Computed values

With revTPSS, we obtain for Fe1 Ni1 (Pm$\bar{3}$m) an average volume per atom of 11.1 Å^3/atom. Measurements on Fe1 Ni1 (P4/mmm) find a volume of 11.49 Å³/atom (diffraction).